Calculated properties

Calculations on CuNbO3 in R3c, #161 with r2SCAN+rVV10 yield a volume of 11.0 Å³ per atom. When CuNbO3 (C2/m) is measured, the volume is 13.54 Å³/atom (diffraction).